DFT results

FeSn$_2$TaO$_8$ (Immm, no. 71)
functional: PBEsol
remark: not the ground state
shear modulus (Hill average): 88.52 GPa
Young's modulus (Hill average): 231.2 GPa
largest spin moment on one atom: 3.903 μB
Poisson's ratio (Hill average): 0.306
longitudinal speed of sound in a polycrystal: 6.654 km/s
transverse speed of sound in a polycrystal: 3.520 km/s

CF$_4$ phase II, at p = 1 GPa
functional: DSH
calculated band gap: 17.6 eV

CaRhO$_6$Br (P312, no. 149), at the lattice parameters of SrRhO$_6$Br
functional: r2SCAN
remark: doubtful: two programs disagree under PBEsol
mean electron mass: 1.82 electron masses

C$_4$H$_{16}$Cl$_6$N$_2$Pt (Immm, no. 71), uniaxial strain ε = -2.4% along [100]
functional: evGW@r²SCAN
calculated band gap: 5.8 eV

PbBeZn$_2$Se$_4$ (P3m1, no. 156)
functional: HSE06
density: 5.596 g/cm³
mean distance to the nearest neighbour: 2.435 Å
lattice constant a: 3.961 Å
lattice constant c: 14.47 Å
mean distance from the Be site to its 4 nearest neighbours: 2.339 Å

HgBe$_7$S$_6$Se$_2$ (P3m1, no. 156)
functional: r²SCAN-L
mean electron mass: 1.03 electron masses

Ga$_2$Se$_3$ (P6$_1$, no. 169), ε$_{biax}$ = -0.5% in the (10$\bar{1}$0) plane
functional: PET-OMat-S (machine-learned potential)
energy relative to the unstrained cell: 0.277 meV/atom
mean in-plane stress, positive in tension: -0.338 GPa

Cu$_3$SiTe$_4$ (I$\bar{4}$2m, no. 121)
functional: HSE06
density of states within about 0.2 eV of the Fermi level: 0.400 states/eV per atom

Ta$_3$W$_2$Ru (Cmmm, no. 65)
functional: LDA
calculated band gap: 0.0 eV

Cu$_6$ZnGa (P$\bar{6}$m2, no. 187)
functional: PET-OMAD-S (machine-learned potential)
remark: without LO-TO splitting
top optical phonon: 239 cm⁻¹

Mg$_2$TaO$_3$ (P$\bar{3}$m1, no. 164)
functional: RPA@r²SCAN
energy of formation: -2.5 eV per atom

Mn$_3$Fe$_2$Pd (P3m1, no. 156)
functional: PBEsol
remark: not the ground state; doubtful
bulk modulus: 218 GPa

Ba$_2$CoUO$_6$ (Fm$\bar{3}$m, no. 225)
functional: PBEsol+SOC
remark: doubtful
density of states within about 0.2 eV of the Fermi level: 0.570 states/eV per atom

In5P2As3 (I-4m2), +1.6% biaxial strain in the (110) plane, other dimensions held
functional: HSE06
calculated smallest direct gap: 0.532 eV
energy relative to the unstrained cell: 5.734 meV/atom
mean in-plane stress, positive in tension: 2.121 GPa
experimental value: In5P2As3 (alloy, F-43m): band gap 0.79 eV (film, 77 K, photoluminescence)

IrCuAl$_2$ (Cmme, no. 67)
functional: HSE12s+SOC
calculated band gap: 0.0 eV

L12 VPd$_3$
functional: WC
remark: doubtful
mean Fermi velocity: 2.087 10⁵ m/s